DFT results

Crystal	Symmetry	System	Theory	Remark	Result	experiment
Ca4Li2PbBi	R-3m	-	DFT (PBE)	-	heat of formation -0.44 eV per atom	-
Tl2SnPbI6	P4/mmm	-	PW91	-	conduction-band effective mass 0.09 mₑ	-
CsScSeTe	Fmmm	on the lattice of CsAlSeTe	mBJ	-	calculated minimum vertical band gap 2.322 eV	-
ZrSSe	C2/m	-	PBE+D3(BJ)	-	calculated band-gap energy 0.17 eV	ZrSSe (P-3m1): band gap 1.46 eV (single crystal, n-type, approximate)
PtNiGa2	P4/mmm	-	AM05	-	lowest zone-centre optic mode frequency (negative when imaginary) 74.28 1/cm	-
trigonal Te	-	-1% uniaxial strain along [11-20]	PBE+D3	without LO-TO splitting	highest Γ-point phonon frequency 126 1/cm	unstrained Te (trigonal, P3121): highest zone-centre phonon 140 cm⁻¹ (300 K, Raman scattering)
Nb4AsP3	C2	+1% biaxial strain in the (001) plane	PET-OMAD-S (machine-learned potential)	-	V/N 16.2 Å^3/atom	-
ZnSn3O4	P4mm	at 2 GPa	rev-vdW-DF2	-	hole effective mass (harmonic mean over directions) 0.991 mₑ	-
TlGaSTe	Fmmm	-	r2SCAN meta-GGA	-	V/N 27.3 Å^3/atom	-
GaAlAs2	P3m1	+2% biaxial strain in the (0001) plane	GFN1-xTB (tight binding)	without LO-TO splitting	highest Γ-point phonon frequency 313 1/cm	-
Ru3Al2	P-6m2	-	DFT (PBEsol)	-	V/N 15.2 Å^3/atom	-
Ba3ZrTi2O9	P4/mmm	+1% biaxial strain in the (001) plane	DFT (PBEsol)	-	perpendicular strain ε⊥ along the (001) normal -0.589 %	-
TlInNP	R3m	at 1.5 GPa	PBE+D3(BJ)	doubtful	mean Fermi velocity ⟨vF⟩ 3.933 10⁵ m/s	-
CdHgS2	P3m1	-3.6% biaxial strain in the (10-10) plane	PET-OMAD-S (machine-learned potential)	without LO-TO splitting	highest Γ-point phonon frequency 303 1/cm	-
C15 YAl2	-	-	r2SCAN meta-GGA	-	V/N 20.2 Å^3/atom	-
Cs2MoNaF6	Fm-3m	-1.2% biaxial strain in the (111) plane	HSE06@PBE	-	highest spin magnetic moment among all atomic sites 2.458 μ_B	-
WPtS4	-	sheet	DFT (PBE)	-	DOS near EF (about ±0.2 eV) 0.484 states/eV per atom	-
TaNb3CO3	R3m	-	DFT (PBE)	-	V/N 11.4 Å^3/atom	-
Li2TaNbO6	R3	-	DFT (PBE)	-	hole effective mass (harmonic mean over directions) 1.838 mₑ	-
PbHgSe2	R-3m	-	r2SCAN meta-GGA	-	ρ 8.877 g/cm^3; mean NN distance 2.945 Å; length of lattice vector a 4.239 Å; length of lattice vector c 20.41 Å; average of the 6 shortest interatomic distances from the Se site 2.982 Å	-
Cd5Se4Te	I-4m2	-	DFT (PBEsol)	-	heat of formation -0.52 eV per atom	-
TlGeBrI2	Cm	-	PBEsol0	-	calculated band-gap energy 1.92 eV	-
Sr2Pd2In	C2/c	-	MACE-MPA-0 (machine-learned potential)	-	heat of formation -0.67 eV per atom	-
layered perovskite RbLaTa2O7	-	+1% biaxial strain in the (110) plane	r2SCAN meta-GGA	-	V/N 15.6 Å^3/atom	-
BaHgF4	R-3m	on the lattice of BaCdF4	DFT (PBEsol)	-	mean NN distance 2.414 Å; average of the 8 shortest interatomic distances from the Hg site 2.436 Å	-
KLaTiNbO6	F-43m	+1.6% uniaxial strain along [111]	DFT (PBEsol)	-	V/N 12.4 Å^3/atom	-
GaAlO3	Cm	+2% biaxial strain in the (100) plane	HSE06@PBE	-	calculated minimum vertical band gap 4.708 eV	GaAlO3 (alloy, R-3c): band gap 6.45 eV (film, XPS energy-loss onset)
Pb4SSe3	Pmmm	-	HSE06 hybrid DFT	-	calculated minimum vertical band gap 0.579 eV	-
AlScTa2O8	P2	at 8 GPa	DFT (PBEsol)	-	calculated band-gap energy 3.67 eV	-
6H-SiC	P63mc	started as P63mc (form 2)	EDIP (force field)	-	V/N 10.4 Å^3/atom	volume 10.36 Å³/atom (6-layer polytype, diffraction)
BaSrTi2O6	Amm2	+1.5% uniaxial strain along [001]	rigid-ion Morse (force field)	doubtful	energy relative to the unstrained structure 1.204 meV/atom; σ_uniaxial (tensile > 0) 2.042 GPa	-
In5P2As2Sb	R3m	-	DFT (PBE)	-	length of lattice vector a 4.371 Å; length of lattice vector c 53.72 Å; ρ 5.087 g/cm^3; mean NN distance 2.642 Å	-